DFT results

crystal  symmetry  system  functional  remark  result  observed
zirconium orthogermanate  I-4m2  (100) facet, 5.7 Å film  rigid-ion Morse (force field)  -  γ_surf 1.81 J m⁻²  -
Hf3CN2  Immm  -  PBEsol  doubtful: it includes the strain energy of another functional's geometry  E_form -1.69 eV per atom  -
h-MgO  P63/mmc  -  PBEsol  -  volume 11.1 A^3/atom  MgO (Fm-3m): volume 9.31 Å³/atom (296 K, diffraction)
lanthanum diantimonide  Cmce  -  PET-OMAD-S (machine-learned potential)  -  volume 29.5 A^3/atom  -
TiNbRu2  P4/mmm  (110) surface, 6.5 Å film  MACE-MPA-0 (machine-learned potential)  -  γ_surf 2.23 J m⁻²  -
PdNi  P-3m1  (10-10) facet, 4.6 Å film  LDA  -  electron work function 5.38 eV  -
TaNbC2  P-6m2  -  LDA  -  lattice parameter along the a axis 3.662 Å; lattice parameter c 4.366 Å  -
MgMnGe  P4/nmm  (100) facet, 3.9 Å film  PBE  -  N(E) within ~0.2 eV of EF 0.711 states/eV per atom; spin polarisation in the vicinity of the Fermi level -1.06 %; maximum site-projected spin moment 3.112 Bohr magnetons  -
LuTaO4  P2/c  (001) surface, 10.5 Å film  HSE06@PBE  -  theoretical band gap 5.35 eV  -
Te2GeO6  P21/c  (010) surface, 10.3 Å film  PBEsol  -  IP 6.85 eV  -
copper  -  (001)-oriented slab, about 14 Å thick, with Pd for the outermost Cu  LDA  -  theoretical band gap 0.00 eV  -
In4As2PSb  I-4  -  MACE-MPA-0 (machine-learned potential)  -  Voigt–Reuss–Hill shear modulus 20.00 GPa; Young's modulus (Voigt–Reuss–Hill average) 53.03 GPa; maximum zone-centre vibrational frequency of the computational cell 285.9 cm-1; E_mix (ref. In4P3Sb and In4As3Sb, both I-42m) -0.729 meV atom⁻¹; Poisson's ratio (Voigt–Reuss–Hill average) 0.326; empirically estimated Vickers hardness 3.020 GPa  -
Ti5NiBSi2  Amm2  -  PBEsol  -  volume 13.5 A^3/atom  -
Ti3CN2  C2/m  neutral nitrogen-on-carbon antisite (NC), 30-atom cell  PBE  -  N(E) within ~0.4 eV of EF 0.356 states/eV per atom  -
W2NiAl5  P4/mmm  neutral aluminum vacancy defect (VAl) (next to 6 Al, 2 Ni and 4 W), 32-atom cell  PBEsol  doubtful  N(E) within ~0.4 eV of EF 0.645 states/eV per atom; cell spin magnetic moment 0.006 Bohr magnetons  -
SrBi3  Pm-3m  -  PBEsol  -  volume 31.0 A^3/atom  -
CuSn4  Ccce  -  PBE  -  lowest ω_opt(Γ) (< 0 if imaginary) 31.91 cm-1  -
ordered Hf0.75Ti0.25C  C2/m  neutral hafnium vacancy defect (VHf) (site 2 of 2), 32-atom cell  PBEsol  -  N(E) within ~0.4 eV of EF 0.275 states/eV per atom  -
MgZnSn2O6  R3  -  rigid-ion Morse (force field)  -  stiffness matrix element C44 47.21 GPa; Poisson's ratio (Voigt–Reuss–Hill average) 0.312; longitudinal wave velocity of the polycrystalline aggregate 6.159 km s⁻¹; shear sound speed (polycrystalline) 3.222 km s⁻¹; Debye temperature from elastic wave velocities 477.7 K  -
TiSn2Se6  P-3m1  In substituting for Sn, 1 in 8  PBE+D3(BJ)  -  lattice parameter along the a axis 3.742 Å; lattice parameter c 17.59 Å; mean dopant–neighbour distance over the 6 closest atoms 2.719 Å; atomic volume change ΔΩ/Ω0 -1.370 %  -
platinum  -  (110) facet, 9.8 Å film  PBEsol  -  electron work function 5.40 eV  work function 5.4 eV ((110) face)
CoFe  Cmmm  (100) facet, 9.9 Å film  LDA  -  magnetization M 2.24 μ_B/atom  -
δ-WN  P-6m2  (11-20) surface, 8.5 Å film  PBE  -  electron work function 4.55 eV  WN (phase not stated): work function 5 eV
rutile iridium(IV) oxide  -  -  PBE  -  N(E) within ~0.4 eV of EF 0.497 states/eV per atom; orientationally averaged unscreened plasma frequency 3.768 eV; ωp (basal plane) 4.070 eV; ħω_p,c 3.075 eV; mean ρ0 × λ over crystal directions 12.16 10⁻¹⁶ Ω m²; basal-plane resistivity scaling figure of merit (ρ0λ) 10.85 10⁻¹⁶ Ω m²  -